Computed values

According to mBJ, monoclinic Co₂GeS₂Se (P2₁) (biaxially strained by +2.4% in the (010) plane) has a theoretical lowest direct bandgap of 0.700 eV.

At the PBEsol level, Au2O3 (Fdd2) shows a theoretical lowest direct bandgap of 1.185 eV.

At the PBE0@PBE level, Mg2C (Fm-3m) shows a theoretical lowest direct bandgap of 2.878 eV.

At the optB88-vdW level, tetragonal O₆Pb₂SbSc (P4/mmm) (biaxially strained by +2.4% in the (100) plane) shows a theoretical lowest direct bandgap of 2.169 eV.

According to rSCAN, rhombohedral BiGe₂SbSe₅ (R3m) (remark: doubtful: the gap is so narrow that the bands may be crossed or inverted) has a theoretical lowest direct bandgap of 0.239 eV.

According to rSCAN, trigonal ordered MoS₀.₅SeTe₀.₅ (P3m1) has a theoretical lowest direct bandgap of 1.526 eV.

At the LDA level, monoclinic BeCd₄O₈Zn₃ (Pm) shows a theoretical lowest direct bandgap of 0.168 eV.

According to r2SCAN+D3(BJ), monoclinic Hf₂S₂Se₄Zr (Cm) has a theoretical lowest direct bandgap of 1.081 eV.

At the HSE06 level, vacancy-ordered double perovskite cesium hexachlorotellurate (Fm3̄m) shows a theoretical lowest direct bandgap of 3.744 eV.

At the GW (G0W0 from PBEsol) level, tetragonal Al₅InN₆ (P4/mmm) shows a theoretical lowest direct bandgap of 4.928 eV.

According to PBE0@PBE, orthorhombic BaHf₂O₆Sn (Pmm2) has a theoretical lowest direct bandgap of 4.941 eV.

According to HSEsol, a sheet of HfSnS2Se2 (+0.5% uniaxial strain along a shortest lattice vector) has a theoretical lowest direct bandgap of 1.020 eV.

At the WC level, a sheet of GeBi2Te4 shows a theoretical lowest direct bandgap of 1.206 eV.

According to r2SCAN, xenotime yttrium orthophosphate has a theoretical lowest direct bandgap of 6.806 eV. In the lab, YPO4 (I41/amd) shows an optical gap of 8.55 eV (powder, 7 K, exciton peak in VUV luminescence excitation spectrum).

At the HSE06 level, cubic strontium titanium oxide (Pm3̄m) shows a theoretical lowest direct bandgap of 3.712 eV. When SrTiO3 (Pm-3m) is measured, the smallest direct gap is 3.85 eV (spectroscopic ellipsometry at room temperature).

According to HSE06@PBE, tetragonal AsNa₆PSe₈ (P4̄) (biaxially strained by +1.5% in the (001) plane) has a theoretical lowest direct bandgap of 1.539 eV.

At the PBEsol level, rhombohedral ordered ZnS₀.₄Se₀.₄Te₀.₂ (R3m) (biaxially strained by +0.8% in the (0001) plane) shows a theoretical lowest direct bandgap of 0.364 eV.

At the PBE0 level, Al2AsP (R3m) (+1.5% biaxial strain in the (11-20) plane, other dimensions held) shows a theoretical lowest direct bandgap of 3.565 eV.

According to GW (G0W0 from LDA), rhombohedral potassium niobium oxide has a theoretical lowest direct bandgap of 4.536 eV.

According to rev-vdW-DF2, Na3BN2 (P21/c) (-0.8% biaxial strain in the (100) plane) has a theoretical lowest direct bandgap of 1.868 eV.

At the HSE06@PBE level, rhombohedral BiOF (bismuth oxide fluoride) (R3̄m) shows a theoretical lowest direct bandgap of 4.421 eV. When BiOF (P4/nmm) is measured, the band gap is 3.6 eV (direct).

At the HSE06@PBE level, rhombohedral BiSe₃Tl₃ (R3m) shows a theoretical lowest direct bandgap of 1.439 eV.

At the r2SCAN level, rhombohedral MgSiN₂ (magnesium silicon nitride) (R3m) (keeping the MgGeN₂ lattice) shows a theoretical lowest direct bandgap of 1.531 eV. As measured, MgSiN2 (Pna21) has a smallest direct gap of 6.35 eV (film, optical transmittance).

At the LDA level, tetragonal ordered Mg₀.₂Zn₀.₈Se₀.₄Te₀.₆ (I4̄m2) shows a theoretical lowest direct bandgap of 1.038 eV.